{"formula": "Li2GeSe3", "sg": "#44", "case": "ε_biax = +2% in the (001) plane, all other strains zero", "xc": "DFT-HSE06", "average nearest-neighbor distance ⟨d_NN⟩ [Å]": 2.413, "shortest Se–neighbor distance in the first coordination shell [Å]": 2.311, "distance from selenium to the furthest atom in its first coordination sphere [Å]": 2.689}
{"formula": "AgLiSO4", "sg": "#82", "xc": "DFT-PBEsol", "min. optical phonon freq. at Γ (imag. as negative) [cm⁻¹]": 84.60, "direction-averaged optical dielectric constant": 2.682, "static refractive index n(0) averaged over directions": 1.638, "extraordinary minus ordinary refractive index": 0.018}
{"formula": "CaLaZnCu", "sg": "P3m1", "xc": "DFT-HSE06", "min. optical phonon freq. at Γ (imag. as negative) [cm⁻¹]": 49.42}
{"formula": "monoclinic NO2", "sg": "P21/c", "case": "at 6 GPa", "measured": "NO2 (Im-3) at ambient pressure: highest zone-centre phonon 1724 cm⁻¹ (Raman)", "xc": "HSE06+D3", "remark": "without LO-TO splitting", "highest phonon wavenumber at q = 0 (without LO–TO splitting) [cm⁻¹]": 1958}
{"formula": "Al2Pd", "sg": "#225", "case": "(001) in-plane biaxial strain of +2.4%", "xc": "optB88-vdW", "remark": "without LO-TO splitting", "highest phonon wavenumber at q = 0 (without LO–TO splitting) [cm⁻¹]": 285}
{"formula": "Rh4Pt3Ir", "sg": "#166", "xc": "DFT-HSE06", "DOS near E_F (about ±0.2 eV) [states/eV per atom]": 1.141}
{"formula": "Sn2YZn", "sg": "#139", "xc": "r2SCAN+D3(BJ)+SOC", "mean atomic volume [Å³/atom]": 22.7}
{"formula": "Br2ICl", "sg": "C2/m", "case": "-1.5% biaxial strain in the (001) plane", "xc": "rVV10", "remark": "doubtful: it relaxed to a cell whose proportions differ from the given one's by over 8%", "mean atomic volume [Å³/atom]": 32.1}
{"formula": "Cu4IrTa", "sg": "#216", "xc": "BLYP", "mean atomic volume [Å³/atom]": 13.5}
{"formula": "anatase-type zirconium dioxide", "case": "(110) in-plane biaxial strain of -1.2%", "measured": "unstrained ZrO2 (phase not stated): density 5.9 g/cm³ (ceramic, printed as specific gravity)", "xc": "DFT-r2SCAN", "a-axis length [Å]": 4.021, "length of lattice vector c [Å]": 10.58, "crystallographic density D_x [g/cm3]": 4.784, "average nearest-neighbor distance ⟨d_NN⟩ [Å]": 2.073, "shortest O–neighbor distance in the first coordination shell [Å]": 2.073, "distance from oxygen to the furthest atom in its first coordination sphere [Å]": 2.143}
{"formula": "ScLiTe2", "sg": "#164", "xc": "DFT-r2SCAN", "min. optical phonon freq. at Γ (imag. as negative) [cm⁻¹]": 95.50}
{"formula": "TaVCSe2", "sg": "#156", "xc": "PBEsol+DMFT", "largest persistent d-electron local moment in the paramagnet [μ_B]": 0.104, "max. instantaneous d moment [μ_B]": 1.784, "mass enhancement factor": 1.123}
{"formula": "ScNaSeTe", "sg": "#160", "xc": "DFT-PBEsol", "remark": "doubtful", "static k value": 19.0}
{"formula": "CuKC2", "sg": "#123", "xc": "LDA+SOC", "calculated band gap [eV]": 1.50}
{"formula": "NaCs2AsBr6", "sg": "#225", "xc": "r2SCAN+D3(BJ)", "remark": "doubtful: it includes the strain energy of another functional's geometry", "formation energy per atom [eV/atom]": -1.59}
{"formula": "Ag4Ta2AsPO12", "sg": "P1", "xc": "DFT-PBEsol", "static k value": 14.1}